DFT-LDA predicts that Mn3AsC (Pm-3m) (remark: not the ground state) has a net moment of 0.71 μB per atom.
DFT (PBE) predicts that EuGa2S2Se2 (Pm) has a net moment of 1.00 μB per atom.
PBEsol+D3(BJ) predicts that copper(II) aluminate spinel has a net moment of 0.14 μB per atom.
r²SCAN+rVV10 predicts that MnFe6Pt (P4/mmm) (+1% uniaxial strain along [110]) has a net moment of 2.52 μB per atom.
In the lab, unstrained PdFe (alloy, Fm-3m) shows a saturation moment per atom of 1.685 μB (magnetic induction). DFT (PBEsol) predicts that PdFe (Pm-3m) (on the lattice of CoFe) has a net moment of 1.61 μB per atom.
r2SCAN meta-GGA predicts that KRb3Ni2O4 (Amm2) (+2.4% biaxial strain in the (001) plane, other dimensions held) has a net moment of 0.40 μB per atom.
DFT (PBEsol) gives BaMn2P2 (I4/mmm) a net moment of 0.55 μB per atom.
DFT (PBE) gives FeNiB2 (Amm2) (-1.2% uniaxial strain along [010]) a net moment of 0.25 μB per atom.
r2SCAN meta-GGA predicts that RbGeVO4 (Pna21) has a net moment of 0.29 μB per atom.
DFT-LDA gives CuZr (Pm-3m) (remark: doubtful) a net moment of 0.00 μB per atom.
HSE06 hybrid DFT predicts that Cs2LiCoF6 (R-3m) has a net moment of 0.40 μB per atom.
DFT (PBEsol) predicts that V2TaMoS8 (P-6m2) (+2.25% biaxial strain in the (0001) plane) has a net moment of 0.14 μB per atom.